{"formula": "BaSrCa4P2Sb2", "sg": "I4mm", "xc": "PBEsol+D3(BJ)", "theoretical band gap [eV]": 1.45}
{"formula": "tetragonal CBrN", "sg": "P4/nmm, #129", "xc": "vdW-DF3-opt1", "theoretical band gap [eV]": 4.60}
{"formula": "orthorhombic Al2ScLaO6", "sg": "Imm2, #44", "xc": "DFT-r2SCAN", "theoretical band gap [eV]": 4.16}
{"formula": "orthorhombic Al5As4Sb", "sg": "Imm2, #44", "case": "+2.4% isotropic strain within the (001) plane", "xc": "DFT-HSE06", "theoretical band gap [eV]": 1.61}
{"formula": "orthorhombic perovskite RuSrO3", "case": "applied [010]–[100] shear of +3.38%", "xc": "DFT-PBEsol", "theoretical band gap [eV]": 0.00, "experiment": "unstrained RuSrO3 (Pnma): band gap = 0 eV (a metal, no gap)"}
{"formula": "rhombohedral CrHf3N4", "sg": "R-3m, #166", "xc": "rMS-RPBEl", "theoretical band gap [eV]": 0.00}
{"formula": "Hf2TaS2Se4", "sg": "P3m1", "case": "+1.6% uniaxial strain along [0001], other dimensions held", "xc": "DFT-HSE06", "theoretical band gap [eV]": 0.00}
{"formula": "Cd2Mg3Se5", "sg": "I-4m2", "xc": "evGW@r²SCAN", "theoretical band gap [eV]": 2.97}
{"formula": "triclinic C5H10N10O2", "sg": "P-1, #2", "case": "under 1 GPa", "xc": "HSE06+D3", "theoretical band gap [eV]": 4.63}
{"formula": "monoclinic CrCa2SbO6", "sg": "C2/m, #12", "case": "up-up-down spin configuration", "xc": "DFT-HSE06", "theoretical band gap [eV]": 3.64}
{"formula": "trigonal WVS3Se", "sg": "P3m1, #156", "case": "under 6 GPa", "xc": "r²SCAN+D3(BJ)-ATM", "theoretical band gap [eV]": 0.00}
{"formula": "triclinic C10H14O4Pt", "sg": "P-1, #2", "case": "+1% biaxial strain in (001), no Poisson relaxation", "xc": "r²SCAN0", "theoretical band gap [eV]": 4.52}
{"formula": "hexagonal SrNaSb", "sg": "P63/mmc, #194", "case": "uniaxial strain ∥ [1-100]: +1%", "xc": "DFT-r2SCAN", "theoretical band gap [eV]": 0.31}
{"formula": "Y3TaS7", "sg": "Cmcm", "xc": "DFT-r2SCAN", "theoretical band gap [eV]": 1.09}
{"formula": "HfPtS3Te", "sg": "P3m1", "case": "on the lattice of TiPtS3Te", "xc": "DFT (LDA)", "remark": "doubtful: the gap is so narrow that the bands may be crossed or inverted", "theoretical band gap [eV]": 0.02}
{"formula": "orthorhombic Cd2Li2RbCsTe4", "sg": "C222, #21", "xc": "DFT-PBEsol", "theoretical band gap [eV]": 1.48}
{"formula": "monoclinic HgAg2SiS3Se", "sg": "Cm, #8", "xc": "DFT-PBEsol", "theoretical band gap [eV]": 0.33}
{"formula": "monoclinic In2MgSe2Te2", "sg": "C2, #5", "xc": "DFT-r2SCAN", "theoretical band gap [eV]": 1.53}
{"formula": "trigonal Ga2ZnS4", "sg": "P-3m1, #164", "case": "under 8 GPa", "xc": "rev-vdW-DF2", "theoretical band gap [eV]": 0.83}
{"formula": "B1 TlCl", "case": "+2% biaxial strain in (110), no Poisson relaxation", "xc": "DD-r²SCANH", "theoretical band gap [eV]": 3.83, "experiment": "unstrained TlCl (cubic, Pm-3m): band gap = 3.2 eV"}
{"formula": "pyrite-type PtN2", "case": "+1.6% isotropic strain within the (001) plane", "xc": "DFT-PBEsol", "theoretical band gap [eV]": 1.36}
{"formula": "tetragonal Co3Fe2Mn5", "sg": "P4/mmm, #123", "xc": "DFT-PBEsol", "theoretical band gap [eV]": 0.00}
{"formula": "TlInCl6", "sg": "C2", "case": "-3.6% biaxial strain in the (001) plane", "xc": "rSCAN", "theoretical band gap [eV]": 3.09}
{"formula": "monoclinic ZrO2", "xc": "MN15", "theoretical band gap [eV]": 7.02, "experiment": "band gap = 5.5 eV"}
{"formula": "tetragonal Al3Fe4Mn", "sg": "P4/mmm, #123", "case": "uniaxial strain ∥ [001]: -1%", "xc": "DFT-HSE06", "theoretical band gap [eV]": 0.00}
{"formula": "stannite-type SnHgCu2S4", "xc": "DFT-HSE06", "theoretical band gap [eV]": 0.75, "experiment": "optical gap = 0.9 eV (at an unstated temperature)"}
{"formula": "cubic NbHfBa2O6", "sg": "Fm-3m, #225", "case": "+1% isotropic strain within the (111) plane", "xc": "DFT-PBEsol", "theoretical band gap [eV]": 0.00}
{"formula": "orthorhombic VSe", "sg": "Pnma, #62", "xc": "DFT-HSE06", "theoretical band gap [eV]": 0.00}
{"formula": "trigonal ZnMg2CdS4", "sg": "P3m1, #156", "case": "P3m1 configuration, 20% heteroatomic pairs", "xc": "revTPSS", "theoretical band gap [eV]": 2.07}
{"formula": "monoclinic Pt2Ge2TeSe", "sg": "P21, #4", "xc": "DFT-HSE06", "theoretical band gap [eV]": 0.52}
{"formula": "zinc-blende GaN", "sg": "F-43m, #216", "case": "uniaxial strain ∥ [110]: +1.6%", "xc": "CAM-B3LYP", "theoretical band gap [eV]": 5.96, "experiment": "unstrained GaN (zincblende, F-43m): band gap = 3.23 eV (298 K)"}
{"formula": "monoclinic Sn2S3Se", "sg": "Pm, #6", "xc": "rev-vdW-DF2", "theoretical band gap [eV]": 0.55}